* B2 TiOs (Pm-3m): r²SCAN volume 14.7 Å³ per atom [expt.: volume 14.61 Å³/atom (diffraction)]
* monoclinic GaYCaGeO6 (Pm, no. 6): r²SCAN volume 10.7 Å³ per atom